First-principles data

Crystal, Space group, Case, measured, Method, Remark, Result
Cd₅S₂SeTe₂, R3m, -0.75% uniaxial deformation along [0001], -, LDA, -, calculated band gap 0.00 eV
SiGe, Cm, -, "Si0.5Ge0.5 (alloy, amorphous): optical gap = 1.43 eV (film, hydrogenated a-Si,Ge:H, about 50 at.% Ge, magnetron sputtered, Tauc plot)", LDA, -, calculated band gap 0.41 eV
FeB (iron monoboride), Pnma, +1% uniaxial deformation along [001], "FeB (Pnma): a = 5.501, b = 2.948, c = 4.06 Å (powder X-ray diffraction, on the paper's own axes); unstrained FeB (orthorhombic, Pnma): density = 6.73 g/cm³", GGA-PBEsol, -, lattice parameter a 5.302 Å; b lattice parameter 2.930 Å; unit cell dimension c 3.998 Å; crystal density 7.130 g cm⁻³; mean nearest-neighbour (NN) spacing 1.953 Å; minimum first-shell distance around Fe 2.114 Å
ordered Hf₀.₈Zr₀.₂C, R3̄m, "+2% equibiaxial strain in (0001), other strain components zero", -, GGA-PBE, -, density of states within about 0.2 eV of the Fermi energy 0.144 states/eV per atom; ⟨σ∥⟩ (tension positive) 10.76 GPa
rock-salt HfN, Fm-3m, -, "density = 13.8 g/cm³ (cubic, 298 K), a = 4.52 Å (experimental value quoted from Structure Reports)", r²SCAN, -, crystal density 13.93 g cm⁻³; lattice parameter a 4.511 Å; average nearest-neighbor distance at the 6-coordinate Hf site 2.256 Å
CaSe₂, I4/mmm, -, -, r2SCAN0+D4, -, calculated band gap 1.87 eV
Ta2Nb3N5, C2/m, at 2 GPa, -, AM05, -, V/N 10.5 A^3/atom
ZrHfPb₂O₆, P4/mmm, -, -, GGA-PBE, -, calculated band gap 2.46 eV
TiZr₂HfO₈, C222, [010]–[100] shear strain: +3%, -, HSE06, -, calculated Eg^dir 4.630 eV
CoCu, P63/mmc, -, -, MEAM (force field), -, G_VRH 67.87 GPa; aggregate Young's modulus Y (VRH) 182.6 GPa; elastic tensor component C11 301.9 GPa; elastic tensor component C12 148.5 GPa; elastic tensor component C13 145.9 GPa; elastic tensor component C33 288.2 GPa
2H delafossite copper indium oxide, -, -, "CuInO2 (3-layer polytype, R-3m): highest zone-centre phonon = 678 cm⁻¹ (powder, Raman)", LDA, without LO-TO splitting, highest phonon wavenumber at q = 0 (without LO–TO splitting) 738 cm^-1
wurtzite gallium phosphide, -, [0001]–[112̄0] shear strain: +5.4%, "unstrained GaP (zincblende, F-43m): highest zone-centre phonon = 365 cm⁻¹ (quoted experimental phonon frequency)", GGA-PBEsol, without LO-TO splitting, highest phonon wavenumber at q = 0 (without LO–TO splitting) 365 cm^-1
CuAuCs₂O₄, Amm2, -, -, GGA-PBEsol, doubtful, lattice parameter a 5.770 Å
51R-silicon carbide, -, +1.5% isotropic strain within the (0001) plane, -, PET-OMat-S (machine-learned potential), -, strain energy 8.062 meV per atom; ⟨σ∥⟩ (tension positive) 7.970 GPa
ordered Sn₀.₅Ge₀.₅Te, R3m, -, -, vdW-DF-cx, -, calculated Eg^dir 0.553 eV
HfBaSb₂S₂, P4mm, -, -, GGA-PBE, -, enthalpy of formation -0.97 eV atom⁻¹
Cr₂OSe, R3̄m, in the unit cell of Mn₂OSe, -, PBE+U, -, net magnetic moment μ 2.00 μ_B/atom
SnO₂ (tin dioxide), P4₂/nmc, -, -, GGA-PBE, -, lowest zone-centre optic mode frequency (negative when imaginary) 42.33 cm^-1
defect chalcopyrite Al₂CdTe₄, -, -3% isotropic strain within the (001) plane, -, LDA, -, V/N 29.6 A^3/atom
ScGe₂SbTe₅, P3m1, "+2.4% equibiaxial strain in (0001), other strain components zero", -, rev-vdW-DF2, -, calculated Eg^dir 0.490 eV
Al₈TaTi₃, Imm2, -2% isotropic strain within the (010) plane, -, GGA-PBEsol, -, V/N 15.2 A^3/atom
V₂GaInO₈, P3̄m1, -, -, PBE+U, -, lattice parameter a 5.670 Å; unit cell dimension c 5.837 Å
In₃PSb₂, Fmm2, -, -, SCAN, doubtful: the cell's symmetry or starting geometry may have kept it from a lower structure, density of states within about 0.4 eV of the Fermi energy 0.526 states/eV per atom
FeLi₂O₃, C2/m, +1% isotropic strain within the (001) plane, -, GGA-PBEsol, -, longest Li–neighbour distance in the first coordination sphere 2.159 Å; lattice strain perpendicular to the (001) planes -0.486 %
Hf4AgZnAl6, C2/m, -, -, MACE-MPA-0 (machine-learned potential), -, G_VRH 84.30 GPa; aggregate Young's modulus Y (VRH) 210.2 GPa
cubic zirconia, -, -, "Young's modulus = 210 GPa (cubic), C44 = 60 GPa (cubic, single crystal); ZrO2 (monoclinic, P21/c): shear modulus = 96.3 GPa (polycrystal, 298 K); ZrO2 (phase not stated): transverse speed of sound = 3.66 km/s (ceramic, sample density 5.70 g/cm3)", GGA-PBE, -, G_VRH 102.8 GPa; aggregate Young's modulus Y (VRH) 269.4 GPa; elastic tensor component C44 60.15 GPa; polycrystalline transverse sound velocity 4.104 km s⁻¹; Debye temperature from elastic wave velocities 611.3 K
Mn₃Si (trimanganese silicide), Pm3̄m, -, "Mn3Si (Fm-3m): ordered moment = 0.19 μB (single crystal, for Mn, single-crystal neutron diffraction)", LDA, -, density of states within about 0.2 eV of the Fermi energy 1.154 states/eV per atom; Fermi-surface average of vF 2.147 10⁵ m/s; spin polarization around the Fermi energy 53.08 %; largest on-site spin moment 1.453 Bohr magnetons
PbSi₄C₅, I4̄, -, -, GFN1-xTB (tight binding), -, Debye temperature from elastic wave velocities 685.9 K
AgAu2N, P4/mmm, "+1% biaxial strain in the (001) plane, other dimensions held", -, HSE06+D3(BJ), doubtful: it includes the strain energy of another functional's geometry, strain energy 3.811 meV per atom
AlGa₂In₂As₅, R3m, -, -, GGA-PBE, -, calculated band gap 0.00 eV
BSb, F-43m, -, -, r²SCAN, without LO-TO splitting, highest phonon wavenumber at q = 0 (without LO–TO splitting) 598 cm^-1
ordered Ga₀.₇₅Al₀.₂₅P, P4̄m2, -, -, GFN1-xTB (tight binding), -, V/N 22.2 A^3/atom